First-principles data

compound	symmetry	case	functional	remark	result	lab value
Ca6ZrSe8	Fm-3m	+2.4% biaxial (111) strain at constant perpendicular cell length	DFT-LDA	-	theoretical smallest direct gap 1.581 eV	-
MoS2	R-3m	-	rVV10	-	volume 18 Å³/atom	MoS2 (R3m): volume 17.68 Å³/atom (diffraction)
PbRhF6	R-3	-	N12	-	density of states within about 0.2 eV of the Fermi level 0.855 states/eV per atom; spin polarisation near the Fermi level -82.63 %; largest spin moment on one atom 0.616 μB	-
LuRu3B2	P6/mmm	-	GAM	-	volume 13 Å³/atom	volume 12.88 Å³/atom (diffraction)
GaBNP	P3m1	at 4 GPa	PET-MAD-S 1.6 (machine-learned potential)	-	mean lattice thermal conductivity at 300 K 139.5 W/(m K); lattice thermal conductivity across the c axis at 300 K 164.4 W/(m K); lattice thermal conductivity along the c axis at 300 K 89.59 W/(m K); mean lattice thermal conductivity at 300 K with a single isotope of each element 150.4 W/(m K)	-
CsRbHg2Bi2	P4mm	-	optB88-vdW	-	density of states within about 0.2 eV of the Fermi level 0.410 states/eV per atom	-
ordered Cd0.5Zn0.5Se0.5Te0.5	R3m	+1.6% isotropic strain within the (10-10) plane	r2SCAN meta-GGA	-	lattice constant a 4.304 Å; lattice constant c 21.53 Å; density 5.463 g/cm³; mean distance to the nearest neighbour 2.565 Å; shortest distance from Se to its first shell of neighbours 2.467 Å; longest distance from Se to its first shell of neighbours 2.678 Å	-
Cs2PdS2	Immm	-	r2SCAN meta-GGA	doubtful	mean electron effective mass 1.45 m_e	-
Ca3AlN3	P4/mmm	-	PET-OMAD-S (machine-learned potential)	-	lowest optical phonon at the zone centre (negative if imaginary) 157.1 cm⁻¹	-
BaAl2Se4	Cccm	lattice fixed to that of BaAl2S4	AM05	-	theoretical smallest direct gap 3.017 eV	-
In3AuSb4	I-42m	on the lattice of In3GaSb4	DFT (PBEsol)	without LO-TO splitting	highest zone-center phonon frequency 167 cm-1	-
ordered TaW0.5Mo0.5	Fm-3m	-	DFT (PBEsol)	-	density of states within about 0.2 eV of the Fermi level 0.675 states/eV per atom; mean Fermi velocity 7.149 10⁵ m/s	-
SrAu4P2	R-3m	-	HSE06 hybrid DFT	-	bulk modulus 80 GPa	-
Cu2In	P4/nmm	-	DFT (PBEsol)	-	density of states within about 0.2 eV of the Fermi level 0.373 states/eV per atom; Drude plasma energy (mean over directions) 9.286 eV; Drude plasma energy (in the basal plane) 9.539 eV; Drude plasma energy (along c) 8.760 eV; resistivity times mean free path, ρλ (mean over directions) 6.902 10⁻¹⁶ Ω m²; resistivity times mean free path, ρλ (in the basal plane) 6.522 10⁻¹⁶ Ω m²	-
Pt2Si	I4/mmm	-	PET-OMAD-S (machine-learned potential)	-	lowest optical phonon at the zone centre (negative if imaginary) 69.22 cm⁻¹	-
B4AsP3	Cm	-	PET-OMAD-S (machine-learned potential)	-	volume 12 Å³/atom	-